Computed values

* Ac₂O₂BrCl in P4mm, No. 99: DFT-PBEsol atomic volume 21.7 Å3/atom
* Y₂NiPtSb₂ in P4̄m2, No. 115: PBE+U atomic volume 22.6 Å3/atom
* TiGa₃ in Pm3̄m, No. 221: DFT (r2SCAN) atomic volume 15.4 Å3/atom [measured: TiGa3 (I4/mmm): volume 15.67 Å³/atom (diffraction)]
* RuNiAl₃ in I4mm, No. 107: DFT-PBEsol atomic volume 13.0 Å3/atom
* antifluorite Na2Se in Fm-3m: DFT-PBE atomic volume 26.6 Å3/atom [measured: volume 26.31 Å³/atom (diffraction)]
* α-cristobalite SiO₂: DFT (LDA) atomic volume 14.1 Å3/atom [measured: volume 14.27 Å³/atom (diffraction)]
* rhombohedral Bi₂Te₃ in R3̄m, No. 166: r2SCAN+D4 atomic volume 35.3 Å3/atom [measured: volume 33.95 Å³/atom (diffraction)]
* L10 FeNi in P4/mmm, No. 123: MEAM (force field) atomic volume 11.5 Å3/atom [measured: volume 11.49 Å³/atom (diffraction)]
* SnF₂ in Fm3̄m, No. 225: SevenNet-l3i5 (machine-learned potential) atomic volume 17.1 Å3/atom [measured: SnF2 (P212121): volume 18.11 Å³/atom (diffraction)]
* hcp Mn in P63/mmc: DFT-PBE atomic volume 10.7 Å3/atom [measured: Mn (I-43m): volume 12.20 Å³/atom (diffraction)]
* Ag₃Au in P3̄m1, No. 164: DFT-PBEsol atomic volume 16.9 Å3/atom
* Sc2Pb4NbBiO12 in Pmm2: DFT (r2SCAN) atomic volume 14.2 Å3/atom
* AgBiO₂ in R3̄m, No. 166: DFT-PBE atomic volume 19.0 Å3/atom
* MoP in P6₃/mmc, No. 194: PET-MAD-S 1.6 (machine-learned potential) atomic volume 14.3 Å3/atom [measured: MoP (P-6m2): volume 14.35 Å³/atom (diffraction)]
* KSbO2 in C2/c: DFT-PBEsol atomic volume 18.4 Å3/atom
* ordered Si₀.₂₅Ge₀.₇₅O₂ in Immm, No. 71: SevenNet-0 (machine-learned potential) atomic volume 9.3 Å3/atom
* Zn₅SSe₃Te in Imm2, No. 44: SevenNet-l3i5 (machine-learned potential) atomic volume 24.1 Å3/atom
* NbP in I41md: DFT-PBEsol atomic volume 15.5 Å3/atom
* ordered Zr₀.₂₅Ti₀.₇₅N in C2/m, No. 12: DFT-PBEsol atomic volume 10.0 Å3/atom
* trigonal Te: PET-OMat-S+D3(BJ) (machine-learned potential) atomic volume 32.7 Å3/atom [measured: volume 33.99 Å³/atom (diffraction)]
* AgAl₃ in C2/m, No. 12: DFT-PBEsol atomic volume 16.2 Å3/atom
* MgZnAsCl in P3m1: PBE+D3(BJ) atomic volume 24.1 Å3/atom
* tetragonal PbTiO₃: PET-OMat-S+D3(BJ) (machine-learned potential) atomic volume 12.9 Å3/atom [measured: volume 12.62 Å³/atom (298 K, diffraction)]
* YScTaNbO₈ in P2, No. 3: DFT (r2SCAN) atomic volume 12.2 Å3/atom
* ordered Zr₀.₅Ti₀.₅Si in P2₁/m, No. 11: DFT-PBEsol atomic volume 16.0 Å3/atom
* MgCd₂Te₃ in I4̄m2, No. 119: PBE+D3 atomic volume 34.0 Å3/atom
* romarchite (SnO): rev-vdW-DF2 atomic volume 17.9 Å3/atom [measured: volume 17.48 Å³/atom (diffraction)]
* CoCu in P6̄m2, No. 187: DFT-PBE atomic volume 11.5 Å3/atom
* ordered Sn₀.₃₇₅Si₀.₁₂₅Ge₀.₅ in P3m1, No. 156: DFT-PBEsol atomic volume 26.6 Å3/atom
* Al₄AsPSb₂ in Pm, No. 6: DFT-PBEsol atomic volume 25.3 Å3/atom
* MgScAlO4 in R3m: rigid-ion Morse (force field) atomic volume 10.8 Å3/atom
* MnFeCoNi in Pmm2, No. 25: PET-OMat-S (machine-learned potential) atomic volume 10.7 Å3/atom